[MACE-MPA-0+D3(BJ) (machine-learned potential)] C6H10Cl4N4Pt [P-1, No. 2], at p = 6 GPa (remark: doubtful: it relaxed to a cell whose proportions differ from the given one's by over 8%): volume = 10.2 Å³ per atom [measured: C6H10Cl4N4Pt (P-1) at ambient pressure: volume 12.77 Å³/atom (293 K, diffraction)]
[vdW-DF3-opt1] niobium monoselenide (NbSe) [P63/mmc, No. 194]: volume = 17.5 Å³ per atom
[DFT (r2SCAN)] Nb3Si5C8 [P3m1, No. 156], at p = 6 GPa: volume = 11.5 Å³ per atom
[PET-OMat-S (machine-learned potential)] NaFe2Sb2 [I4/mmm], +1.6% uniaxial strain along [100]: volume = 21.2 Å³ per atom
[hybrid DFT (HSE06)] InCo3Y3 [Cmcm, No. 63] (remark: doubtful: it relaxed to a cell whose proportions differ from the given one's by over 8%): volume = 21.9 Å³ per atom
[DFT (r2SCAN)] Pt2FeTi [I4/mmm, No. 139]: volume = 14.4 Å³ per atom
[DFT (r2SCAN)] L12 Pt3Ag [Pm-3m], +2.25% uniaxial strain along [111]: volume = 15.8 Å³ per atom [measured: unstrained Pt3Ag (Pm-3m): volume 14.83 Å³/atom (diffraction)]
[hybrid DFT (HSE06)] SrSiS3 [Pm-3m, No. 221]: volume = 19.9 Å³ per atom
[HSE06+D3] C6H4N2O [P21/c, No. 14], at p = 0.5 GPa: volume = 10.1 Å³ per atom [measured: C6H4N2O (P21/c) at ambient pressure: volume 10.66 Å³/atom (295 K, diffraction)]
[DFT-PBEsol] TaTl2SCl5 [I4mm, No. 107]: volume = 26.0 Å³ per atom
[PET-OMAD-S (machine-learned potential)] Sn2LiLu [P4/nmm, No. 129]: volume = 22.2 Å³ per atom
[hybrid DFT (HSE06)] Ni4Ta [R-3m, No. 166] (remark: doubtful): volume = 13.0 Å³ per atom
[DFT-PBEsol] Nb2InO6 [C2/m], at 16 GPa: volume = 11.7 Å³ per atom
[DFT (r2SCAN)] Zn2STe [R3m]: volume = 24.0 Å³ per atom
[DFT-PBEsol] V2Ru3 [I4/mmm]: volume = 13.3 Å³ per atom
[DFT-PBEsol] HgCd2Mg3Te6 [Cm, No. 8], uniaxial strain ∥ [100]: +1.5%: volume = 34.0 Å³ per atom
[DFT (r2SCAN)] Be2Zn3Se5 [R3m]: volume = 20.5 Å³ per atom
[DFT-PBEsol] PbGe3C2 [P3m1, No. 156], -2.25% equibiaxial strain in (11-20): volume = 17.2 Å³ per atom
[r2SCAN-L] AlTi3N [Pm-3m, No. 221], uniaxial strain ∥ [001]: +2.4%: volume = 14.0 Å³ per atom
[SevenNet-l3i5 (machine-learned potential)] SnNi2Zr [P63/mmc, No. 194]: volume = 16.3 Å³ per atom [measured: SnNi2Zr (Fm-3m): volume 15.38 Å³/atom (diffraction)]
[optB88-vdW] SiSn [P-4m2, No. 115]: volume = 28.4 Å³ per atom
[DFT (r2SCAN)] GaIn3Te4 [Pmmm, No. 47], uniaxial strain ∥ [010]: -1.6%: volume = 28.9 Å³ per atom
[DFT (r2SCAN)] Al2Sr2O5 [Immm, No. 71]: volume = 19.9 Å³ per atom
[hybrid DFT (HSE06)] pseudobrookite-type aluminium titanate: volume = 10.1 Å³ per atom